Calculated properties

Re2NiSn in Ama2 | DFT-PBEsol | density of states at the Fermi level 0.715 states/eV per atom
InGa3Se2S2 in P3m1, +3.6% biaxial strain in the (0001) plane | r²SCAN+D3(BJ) | calculated smallest direct gap 0.633 eV
rhombohedral B6N5As in R32 | GFN1-xTB (tight binding) | mean electron mass 0.85 electron masses
tetragonal Ag2KPS4 in I-42m, 6 GPa | HSE06@PBE | calculated smallest direct gap 2.002 eV
alpha-NaS in P-62m, +2% uniaxial strain along [11-20] | DFT-PBE (remark: doubtful: it includes the strain energy of another functional's geometry) | energy relative to the unstrained cell -0.011 meV/atom
monoclinic PtNiGeSi in Pm | MACE-MPA-0 (machine-learned potential) | lowest optical phonon at the zone centre (negative if imaginary) 68.37 cm⁻¹
In3AlP4 in I212121 | LAK (remark: doubtful: it includes the strain energy of another functional's geometry) | energy of formation -0.52 eV per atom
ilmenite-type KSbO3, +6.75% [0001]/[11-20] shear strain | DFT-r2SCAN | mean electron mass 0.45 electron masses
monoclinic ordered InP0.2As0.8 in Cm | PET-OMat-S+D3(BJ) (machine-learned potential) | volume 28.0 Å³ per atom
monoclinic PbSi2N4 in Pm | GFN1-xTB (tight binding) (remark: without LO-TO splitting) | top optical phonon 860 cm⁻¹
SnZrSSe3 in P3m1 | PBE+D3(BJ) | volume 24.4 Å³ per atom
TiTaCoAl in Pmmm, +3.38% shear strain between [001] and [100] | PET-OMat-S (machine-learned potential) | energy relative to the unstrained cell 2.472 meV/atom | shear stress 1.552 GPa
willemite-II Si3N4 in I-43d, uniaxially strained by +1.2% along [111] | DFT-PBE | lattice constant a 6.505 Å | density 3.385 g/cm³ | mean distance to the nearest neighbour 1.756 Å | shortest distance from Si to its first shell of neighbours 1.755 Å | longest distance from Si to its first shell of neighbours 1.765 Å | mean transverse strain -0.206 % [measured: unstrained Si3N4 (hexagonal): density = 3180 kg/m³]
tetragonal Cu3ZnS4 in P4mm | r²SCAN+rVV10 | density of states within about 0.2 eV of the Fermi level 0.347 states/eV per atom
trigonal Mg2CaN2 in P-3m1 | RPBE | calculated band gap 1.77 eV [measured: band gap = 3.2 eV (trigonal P-3m1, powder, 300 K, diffuse reflectance)]
TaNbCN in P4/mmm | DFT-PBE (remark: without LO-TO splitting) | top optical phonon 545 cm⁻¹
Li4GaBSb2 in R-3m, at 6 GPa | DFT-PBE | volume 15.2 Å³ per atom
tetragonal ordered LuSc0.5In0.5N2 in I-4m2, -0.75% equibiaxial strain in (110) | DFT-PBE | calculated smallest direct gap 0.558 eV
trigonal ReMoS2Se2 in P3m1 | DFT-PBEsol | calculated band gap 0.00 eV
trigonal Cd6S5Te in P3m1 | SevenNet-l3i5 (machine-learned potential) (remark: without LO-TO splitting) | top optical phonon 280 cm⁻¹
cubic HfPbO3 | DFT-r2SCAN | volume 14.1 Å³ per atom [measured: HfPbO3 (Pbam): volume = 13.97 Å³/atom (diffraction)]
triclinic Na4SiO4 in P-1 | DFT-PBE | calculated smallest direct gap 3.285 eV
triclinic CoY6Br10 in P-1, uniaxially strained by -3% along [100] | DFT-PBEsol (remark: doubtful: the cells may differ in a second way, such as a distortion that only some of them made, so their differences needn't come from the stated change) | mean transverse strain 0.691 %
L10 PdPt, +0.75% equibiaxial strain in (001) | EAM (force field) | volume 14.8 Å³ per atom